First-principles data

GGA-PBE predicts that InN in No. 187 has a density of 7.856 g/cm³, a mean distance to the nearest neighbour of 2.393 Å, a lattice constant a of 3.265 Å, a lattice constant c of 2.950 Å and a shortest distance from In to another atom of 2.393 Å. Experimentally, InN (wurtzite, P63mc) has a density of 6.88 g/cm³ (300 K).
GGA-PBEsol predicts that Nb3ZrO8 in Pmm2 has a density of 6.605 g/cm³, a mean distance to the nearest neighbour of 2.051 Å, a lattice constant a of 3.558 Å, a lattice constant b of 6.988 Å, a lattice constant c of 5.035 Å and a mean distance from the Nb site to its 4 nearest neighbours of 2.060 Å.
GGA-PBEsol predicts that rock-salt LaS in No. 225 has a density of 5.808 g/cm³, a mean distance to the nearest neighbour of 2.902 Å, a lattice constant a of 5.804 Å and a mean distance from the S site to its 6 nearest neighbours of 2.902 Å. Experimentally, it has a density of 5.61 g/cm³ (x-ray) and a = 5.854 Å (cubic).
GGA-PBE gives SrPd in No. 63 a density of 5.788 g/cm³, a mean distance to the nearest neighbour of 3.006 Å, a lattice constant a of 4.285 Å, a lattice constant b of 11.40 Å, a lattice constant c of 4.558 Å and a mean distance from the Pd site to its 2 nearest neighbours of 2.796 Å. As measured, it has a = 4.19, b = 11.31, c = 4.52 Å (on the paper's own axes).
GGA-PBEsol predicts that LaIn<sub>2</sub>SiGe in No. 107 has a density of 6.659 g/cm³, a mean distance to the nearest neighbour of 2.742 Å, a lattice constant a of 4.332 Å, a lattice constant c of 12.47 Å and a mean distance from the La site to its 8 nearest neighbours of 3.282 Å.
GGA-PBE gives GaCu in No. 156 a density of 7.553 g/cm³, a mean distance to the nearest neighbour of 2.604 Å, a lattice constant a of 2.825 Å, a lattice constant c of 12.71 Å and a mean distance from the Ga site to its 12 nearest neighbours of 2.787 Å.
GGA-PBEsol predicts that B<sub>4</sub>AlNAs<sub>4</sub> in No. 160 has a density of 4.844 g/cm³, a mean distance to the nearest neighbour of 1.951 Å, a lattice constant a of 3.331 Å, a lattice constant c of 41.10 Å and a mean distance from the As site to its first shell of neighbours of 2.058 Å.
GGA-PBE gives LaTaO<sub>4</sub> in No. 115 a density of 8.302 g/cm³, a mean distance to the nearest neighbour of 2.165 Å, a lattice constant a of 3.639 Å, a lattice constant c of 5.797 Å and a mean distance from the La site to its 4 nearest neighbours of 2.295 Å.